Calculated properties

## Cr3Si-type Nb<sub>3</sub>Rh, [110] axis strained by +3%, remaining dimensions unchanged
PET-OMAD-S (machine-learned potential) results
E(ε) − E(0): 12.18 meV/atom
uniaxial stress (tension positive): 7.634 GPa

## ZrN (Fm-3m), on the lattice of TiN
GGA-PBE results
remark: without LO-TO splitting
ω<sub>max</sub>(Γ): 712 cm⁻¹

## orthorhombic tin(II) selenide (No. 62), +0.75% [001]/[100] shear strain
HSE results
computed band gap E<sub>g</sub>: 0.97 eV
lab value: unstrained SnSe (Pnma): band gap 0.88 eV (polycrystal, 95% dense, UV-Vis-NIR reflectance)

## Si (C2/m), +1.6% biaxial strain in the (001) plane
GGA-PBEsol results
volume: 21.3 Å^3/atom
lab value: unstrained Si (Fd-3m): volume 20.02 Å³/atom (298 K, diffraction)

## AlGa<sub>2</sub>InO<sub>6</sub> (No. 146), +1% (0001) biaxial strain
GGA-PBE results
E(ε) − E(0): 2.391 meV/atom
average in-plane stress (tensile positive): 4.019 GPa

## SiSn (Fm-3m)
revTPSS results
remark: doubtful: it includes the strain energy of another functional's geometry
formation energy: 0.26 eV per atom

## Nb<sub>2</sub>O<sub>8</sub>TiW (No. 6)
r²SCAN results
shortest Ti–neighbor distance in the first coordination shell: 1.938 Å
longest center-to-vertex distance in the Ti coordination polyhedron: 2.015 Å

## NbRu (No. 123), pressure: 12 GPa
GGA-PBE results
lowest zone-centre optic mode frequency (negative when imaginary): 153.6 cm⁻¹

## cubic perovskite potassium niobium oxide, +2.25% (001) biaxial strain
PET-OMAD-S (machine-learned potential) results
remark: without LO-TO splitting
ω<sub>max</sub>(Γ): 471 cm⁻¹
lab value: unstrained KNbO3 (cubic, Pm-3m): highest zone-centre phonon 826 cm⁻¹ (710 K, LO3 mode, IR reflectance)

## Hf<sub>2</sub>O<sub>8</sub>TiZr (No. 8), pressure: 4 GPa
r²SCAN results
volume: 13.1 Å^3/atom

## TiMoCo4 (F-43m)
MACE-MPA-0 (machine-learned potential) results
G<sub>Hill</sub>: 61.42 GPa
E<sub>Hill</sub>: 164.9 GPa
elastic stiffness coefficient c<sub>11</sub>: 243.3 GPa
elastic stiffness coefficient c<sub>12</sub>: 140.4 GPa
elastic stiffness coefficient c<sub>44</sub>: 69.16 GPa

## Pb<sub>3</sub>Si (No. 156)
GGA-PBEsol results
electronic density of states near the Fermi level (within about 0.2 eV): 0.336 states/eV per atom

## ScInO3 (R3c), at 9 GPa
GGA-PBEsol results
unit-cell parameter a: 5.348 Å
lattice parameter c: 14.09 Å
crystallographic density D<sub>x</sub>: 5.933 g/cm³
mean distance to the closest neighbouring atom: 2.043 Å
shortest Sc–neighbor distance in the first coordination shell: 2.030 Å
longest center-to-vertex distance in the Sc coordination polyhedron: 2.158 Å

## GeO<sub>6</sub>Ti<sub>2</sub> (No. 5)
GGA-PBE results
formation energy: -2.56 eV per atom

## rock-salt magnesia
PBEsol+D3(BJ) results
harmonic average of the effective mass of holes over crystal directions: 0.851 m_0

## Ag<sub>2</sub>CdSe<sub>4</sub>Si (No. 82)
PBE+D3(BJ) results
volume: 25.5 Å^3/atom

## BiGaAsSb (R3m)
r2SCAN+SOC results
electronic density of states near the Fermi level (within about 0.2 eV): 0.494 states/eV per atom

## InO<sub>4</sub>ScZn (No. 160)
r2SCANh results
computed lowest direct band-gap energy E<sub>dir</sub>: 3.203 eV

## CuNb<sub>2</sub>Ru (No. 123)
PET-OMat-S (machine-learned potential) results
formation energy: -0.01 eV per atom

## ordered Ga<sub>1.5</sub>Al<sub>0.5</sub>O<sub>3</sub> (No. 146), +1.5% [0001] uniaxial strain
PET-OMat-S (machine-learned potential) results
E(ε) − E(0): 2.051 meV/atom
uniaxial stress (tension positive): 4.343 GPa

## LaZn (No. 221)
r2SCAN+rVV10 results
electronic density of states near the Fermi level (within about 0.2 eV): 0.992 states/eV per atom
mean carrier speed at the Fermi energy: 4.121 10⁵ m/s

## C<sub>4</sub>HfTa<sub>3</sub> (No. 12)
r²SCAN results
electronic density of states near the Fermi level (within about 0.2 eV): 0.274 states/eV per atom

## Cd<sub>2</sub>S<sub>2</sub>SeZn (No. 44), -2.4% [010] uniaxial strain
GGA-PBEsol results
longest center-to-vertex distance in the Zn coordination polyhedron: 2.454 Å
average strain perpendicular to the loading direction: 0.808 %

## AlGa<sub>2</sub>N<sub>3</sub> (No. 146)
GGA-PBEsol results
volume: 11.1 Å^3/atom